First-principles data

Task: estimate the r2SCAN+rVV10 result for NaAsS2 (space group C2/c).
Answer: average volume per atom 21.9 Å^3/atom
Experiment gives NaAsS2 (P21/c) a volume of 23.13 Å³/atom (diffraction).

Q: What does DFT-r2SCAN give for NaTl2ScBr6 (space group Fm-3m)?
A: The calculated band-gap energy is 3.46 eV.

Task: estimate the r2SCAN+U result for MgMn2F6 (space group R3).
Answer: average volume per atom 13.5 Å^3/atom

Task: estimate the DFT-r2SCAN result for Lu2PS (space group R-3m).
Answer: density 8.47 g/cm³, formation energy ΔEcp relative to the most competing phases -4 meV/atom, cohesive energy 5.76 eV per atom and total density of states (TDOS) at EF 0.28 per eV per atom